SiC (Cmc21): theory against experiment

Volume. Calculations give 10.49 Å³/atom with PET-OMat-S (machine-learned potential), 10.35 Å³/atom with PBEsol and 10.6 Å³/atom with r²SCAN. Experiment gives 10.35 Å³/atom (292 K, diffraction).